1. YbBO3 (R-3c): DFT (r2SCAN) bulk modulus 152 GPa
2. LuTaRu4Sn2 (R-3m): DFT (r2SCAN) bulk modulus 209 GPa
3. VMn3Al2C2 (P6_3/mmc): DFT (PBEsol) bulk modulus 182 GPa
4. Pt4Ga7 (Fd-3m): DFT (r2SCAN) bulk modulus 120 GPa
5. NbMnB (P-62m): DFT (r2SCAN) bulk modulus 286 GPa
6. Ba2BiCoO6 (I4/mmm): DFT (r2SCAN) bulk modulus 118 GPa
7. Nb2Fe (I4/mmm): DFT (PBEsol) bulk modulus 201 GPa
8. VMn6C3 (P6_3mc): DFT (r2SCAN) bulk modulus 141 GPa
9. WCrTc2 (Fm-3m): DFT (r2SCAN) bulk modulus 270 GPa
10. monazite-type YPO4: DFT (r2SCAN) bulk modulus 136 GPa; vs observed: YPO4 (zircon, I41/amd): bulk modulus = 149 GPa (300 K, synchrotron powder XRD)
11. LuScOsAu (P4/nmm): DFT (r2SCAN) bulk modulus 139 GPa
12. Ba2Ag2PbBi2Te4 (P-3m1): r²SCAN+rVV10 bulk modulus 39 GPa
13. ZrSn2O4 (I4/mmm): DFT (r2SCAN) bulk modulus 60 GPa
14. RhPdAs (P4/nmm): DFT (r2SCAN) bulk modulus 166 GPa
15. Os3TaO8 (Immm): DFT (r2SCAN) bulk modulus 288 GPa
16. AlTi3O6 (Cc): DFT (r2SCAN) bulk modulus 199 GPa
17. SrO (P6_3/mmc): DFT (r2SCAN) bulk modulus 90 GPa; vs observed: SrO (Fm-3m): bulk modulus = 87.3 GPa (298 K, adiabatic)
18. orthorhombic VPO4 (Cmcm): r²SCAN+U bulk modulus 119 GPa
19. Gd2HfO5 (Cmcm): DFT (r2SCAN) bulk modulus 148 GPa
20. MoBO3 (R-3c): DFT (r2SCAN) bulk modulus 197 GPa
21. MoMn2GeC (Cmcm): DFT (r2SCAN) bulk modulus 153 GPa
22. CaZr(BO3)2 (R-3): DFT (r2SCAN) bulk modulus 123 GPa
23. Th2PON (P3m1): DFT (r2SCAN) bulk modulus 141 GPa
24. FePdF5 (C2/c): r²SCAN+U bulk modulus 54 GPa
25. Zr3Ti3MnSb2 (P-62m): DFT (r2SCAN) bulk modulus 114 GPa
26. SrPb3Se4 (Pm-3m): r²SCAN+rVV10 bulk modulus 53 GPa
27. HfFe3 (R-3m): DFT (r2SCAN) bulk modulus 164 GPa
28. RbSrBi6 (Fm-3m): r²SCAN+rVV10 bulk modulus 44 GPa
29. Mo3Co4ZnGe4 (I-42m): r²SCAN+rVV10 bulk modulus 199 GPa
30. Rb2TiIr3O12 (R-3m): DFT (r2SCAN) bulk modulus 118 GPa
31. Ti4Mn6AlGe (P-3m1): DFT (PBEsol) bulk modulus 208 GPa
32. Fr4RaSr2CaBi4 (Pmn21): r²SCAN+rVV10 bulk modulus 19 GPa